DFT results

Formula & Symmetry & System & expt. & Method & Remark & Result \\
\hline
Pt$_7$Sb & #225 & - & - & PBE & - & enthalpy of formation -0.09 eV/atom \\
antifluorite Li$_2$Te & - & +2.4% strain applied along the [111] axis & unstrained Li2Te (Fm-3m): volume 22.93 Å³/atom (diffraction) & PBE+D3 & doubtful & volume 17.2 Å^3/atom \\
AlGa$_2$N$_3$ & #119 & - & - & r2SCAN & - & effective mass of electrons 0.23 mₑ \\
Hf$_2$Si & #140 & in the Hf$_2$Ge lattice & - & r2SCAN & - & DOS within ~0.2 eV of E$_F$ 0.371 states/eV per atom; orientationally averaged unscreened plasma frequency 3.576 eV; Drude plasma frequency for light polarized in the basal plane 2.780 eV; Drude plasma energy ħω_p along the c axis 4.787 eV; orientationally averaged ρλ figure of merit 20.00 10⁻¹⁶ Ω m²; ρ$_{0λ}$ within the basal plane 30.45 10⁻¹⁶ Ω m² \\
RuCuAg$_2$ & #156 & - & - & rev-vdW-DF2 & - & volume 14.9 Å^3/atom \\
antifluorite K$_2$Te & - & +2% strain applied along the [001] axis & - & WC & - & total energy per atom referenced to zero strain 1.101 meV/atom; uniaxial normal stress (compression negative) 0.400 GPa \\
WMoCAl & #156 & - & - & PBEsol & - & compression modulus 238 GPa \\
omega-phase Ti & - & under 12 GPa & - & PBEsol & without LO-TO splitting & highest-frequency Γ mode without LO–TO splitting 243 cm⁻¹ \\